ScV2Al20 (Fd-3m): theory against experiment

Volume: calculated: BEEF-vdW 16.25 Å³/atom; DFT-r2SCAN 15.97 Å³/atom | expt.: 16.56 Å³/atom (diffraction)
Debye temperature: calculated: DFT-r2SCAN 581 K | expt.: 536 K (CeCr2Al20-type cubic, ceramic, calorimetric, heat capacity)